First-principles data

We ran HSE06 (as a correction to r2SCAN forces) on MgO and found that its unit-cell parameter a is 4.197 Å. When it is measured, a = 4.21 Å (face-centered cubic, single crystal).
When layered hexagonal GaN alloyed with La (8.33% of the cation sublattice), flat layers imposed (stress-free, one quasi-random Ga44La4N48 cell) is calculated with r²SCAN (remark: not checked against measurements), the a lattice parameter is 3.375 Å and the cell parameter c is 4.889 Å.
We ran GGA-PBEsol on wurtzite AlN with 8.33% Y on the cation sublattice ((0001) film at -2% biaxial strain, one quasi-random Al44Y4N48 cell) (remark: not checked against measurements) and found that its a lattice parameter is 3.111 Å and its cell parameter c is 5.099 Å.
We ran r²SCAN on polar orthorhombic (Pca21) HfO2 with Ti on 6.25% of the cation sites ((111) film at -1% biaxial strain, one quasi-random Hf30Ti2O64 cell) (remark: not checked against measurements) and found that its a lattice parameter is 5.216 Å, its b-axis lattice parameter is 4.991 Å and its cell parameter c is 5.027 Å.
We ran r2SCAN+rVV10 on the polar o-phase of ZrO2 (Pca2₁) ((111) film at 0% biaxial strain) (remark: not checked against measurements) and found that its a lattice parameter is 5.271 Å, its b-axis lattice parameter is 5.061 Å and its cell parameter c is 5.083 Å.
When L12 NbRu3 is calculated with GGA-PBEsol, the unit-cell parameter a is 3.852 Å.
We ran r²SCAN on wurtzite AlN with 8.33% La on the cation sublattice ((0001) film at +1% biaxial strain, one quasi-random Al44La4N48 cell) (remark: not checked against measurements) and found that its a lattice parameter is 3.216 Å and its cell parameter c is 5.049 Å.
When layered hexagonal (held flat) Al0.83Sc0.17N with Y on 16.7% of the cation sites (stress-free, one quasi-random Al32Sc8Y8N48 cell) is calculated with LDA (remark: not checked against measurements), the a lattice parameter is 3.452 Å and the cell parameter c is 4.360 Å.
When gadolinium- and cerium-doped Pca2_1 HfO2 with the two dopants on 6.25% and 3.12% of the cation sites respectively and 1.56% of the O sites vacant for charge compensation (stress-free, one quasi-random Hf29Gd2CeO63 cell) is calculated with HSE06 (remark: not checked against measurements), the a lattice parameter is 5.270 Å, the b-axis lattice parameter is 5.068 Å and the cell parameter c is 5.107 Å.
When HfSiSe (space group P4/nmm) is calculated with r²SCAN, the unit-cell parameter a is 3.528 Å and the cell parameter along the c axis is 9.310 Å. When it is measured, a = 3.63, c = 8.32 Å.
We ran LDA on wurtzite Ga0.75Sc0.25N with La on 4.17% of the cation sites (stress-free, one quasi-random Ga34Sc12La2N48 cell) (remark: not checked against measurements) and found that its a lattice parameter is 3.274 Å and its cell parameter c is 5.173 Å.
We ran RPBE on A15 Mo3Si and found that its unit-cell parameter a is 4.9274 Å. Measurements on it find a = 4.89 Å (cubic).
When layered hexagonal (held flat) AlN with Sc on 12.5% of the cation sites (stress-free, one quasi-random Al42Sc6N48 cell) is calculated with LDA, the a lattice parameter is 3.329 Å and the cell parameter c is 4.143 Å.
When wurtzite AlN carrying Si on the cation sublattice at 4.17% site occupancy and C on the anion sublattice at 4.17% site occupancy (stress-free, one quasi-random Al46Si2C2N46 cell) is calculated with r2SCAN+rVV10 (remark: not checked against measurements), the a lattice parameter is 3.104 Å and the cell parameter c is 4.974 Å.
We ran r²SCAN on polar Pca2₁ Hf0.5Zr0.5O2 containing Ba on 6.25% of cation sites together with compensating O-site vacancies on 3.12% of O sites ((001) film at +2% biaxial strain, one quasi-random Hf15Zr15Ba2O62 cell) (remark: not checked against measurements) and found that its a lattice parameter is 5.419 Å, its b-axis lattice parameter is 5.152 Å and its cell parameter c is 5.087 Å.
When B1-phase Al0.67Sc0.33N with Ti occupying 12.5% of the cation sites and 4.17% of the cation sites vacant for charge compensation (stress-free, one quasi-random Al24Sc16Ti6N48 cell) is calculated with r2SCAN+rVV10 (remark: not checked against measurements), the a lattice parameter is 4.241 Å.
When zinc blende ZnO with Li on 8.33% of the cation sites and Ga on 8.33% of the cation sites (stress-free, one quasi-random Zn40Li4Ga4O48 cell) is calculated with LDA (remark: not checked against measurements), the a lattice parameter is 4.472 Å.
We ran r2SCAN+rVV10 on wurtzite-structure GaN with 12.5% cation-site occupancy by zirconium and 4.17% charge-compensating metal-site vacancies (stress-free, one quasi-random Ga40Zr6N48 cell) (remark: not checked against measurements) and found that its a lattice parameter is 3.241 Å and its cell parameter c is 5.162 Å.
When layered hexagonal (held flat) Al0.67Sc0.33N with Lu on 12.5% of the cation sites (stress-free, one quasi-random Al26Sc16Lu6N48 cell) is calculated with r²SCAN (remark: not checked against measurements), the a lattice parameter is 3.503 Å and the cell parameter c is 4.398 Å.
We ran r²SCAN on YCu4In (space group F-43m) and found that its unit-cell parameter a is 7.178 Å.
We ran GGA-PBEsol on wurtzite AlN with 16.7% B on the cation sublattice ((0001) film at -3% biaxial strain, one quasi-random Al40B8N48 cell) (remark: not checked against measurements) and found that its a lattice parameter is 2.934 Å and its cell parameter c is 4.938 Å.
When layered hexagonal (held flat) Al0.67Sc0.33N with P on 8.33% of the anion sites (stress-free, one quasi-random Al32Sc16P4N44 cell) is calculated with GGA-PBEsol (remark: not checked against measurements), the a lattice parameter is 3.481 Å and the cell parameter c is 4.399 Å.
We ran r2SCAN+rVV10 on polar Pca2₁ HfO2 containing Ca on 3.12% of cation sites together with compensating O-site vacancies on 1.56% of O sites ((001) film at +1% biaxial strain, one quasi-random Hf31CaO63 cell) (remark: not checked against measurements) and found that its a lattice parameter is 5.288 Å, its b-axis lattice parameter is 5.071 Å and its cell parameter c is 5.033 Å.
When the 4-formula-unit SrTiO3 perovskite supercell with 3 Ba substituted for Sr (lowest arrangement found, (001) film at -1% biaxial strain, space group Pm, pseudocubic axes a ≤ b) is calculated with r2SCAN+rVV10 (remark: not checked against measurements; functionals give different space groups; for one orientation of the dopants), the unit cell parameter a is 3.938 Å, the unit cell parameter b is 3.938 Å, the unit-cell edge length c is 4.035 Å, the V per formula unit is 62.59 Å^3, the average M–X–M angle between connected octahedra is 173.7 ° and the greatest deviation of any interaxial angle from 90° is 0.1 °.
We ran r2SCAN+rVV10 on polar orthorhombic (Pca21) Hf0.25Zr0.75O2 with Ca on 3.12% of the cation sites and compensating vacancies on 1.56% of the O sites (stress-free, one quasi-random Zr24Hf7CaO63 cell) (remark: not checked against measurements) and found that its a lattice parameter is 5.264 Å, its b-axis lattice parameter is 5.055 Å and its cell parameter c is 5.093 Å.
When CaAuBi (space group F-43m) is calculated with GGA-PBEsol (remark: without dispersion, so weakly bound layers or chains may lie too far apart), the unit-cell parameter a is 6.845 Å. As measured, CaAuBi (F-43m) has a = 6.851 Å (diffraction).
When yttrium- and scandium-doped Pca2_1 HfO2 with the two dopants on 6.25% and 6.25% of the cation sites respectively and 3.12% of the O sites vacant for charge compensation (stress-free, one quasi-random Hf28Y2Sc2O62 cell) is calculated with HSE06 (remark: not checked against measurements), the a lattice parameter is 5.245 Å, the b-axis lattice parameter is 5.049 Å and the cell parameter c is 5.101 Å.
We ran LDA on wurtzite AlN with 25% La on the cation sublattice (stress-free, one quasi-random Al36La12N48 cell) (remark: not checked against measurements) and found that its a lattice parameter is 3.287 Å and its cell parameter c is 5.231 Å.
When (Mg, Ta)-codoped w-AlN with Mg on 25% and Ta on 12.5% of cation sites ((0001) film at +3% biaxial strain, one quasi-random Al30Mg12Ta6N48 cell) is calculated with r2SCAN+rVV10 (remark: not checked against measurements), the a lattice parameter is 3.314 Å and the cell parameter c is 4.868 Å.
When wurtzite BeO with 41.7% Mg on the cation sublattice (stress-free, one quasi-random Be28Mg20O48 cell) is calculated with LDA (remark: not checked against measurements), the a lattice parameter is 2.941 Å and the cell parameter c is 4.547 Å.
When L12 ScPd3 (space group Pm-3m) is calculated with r²SCAN, the unit-cell parameter a is 3.9737 Å. In experiments on it, a = 3.982 Å (diffraction).
When sphalerite-type GaN with Lu occupying 50% of the cation sublattice (stress-free, one quasi-random Ga24Lu24N48 cell) is calculated with LDA (remark: not checked against measurements), the a lattice parameter is 4.743 Å.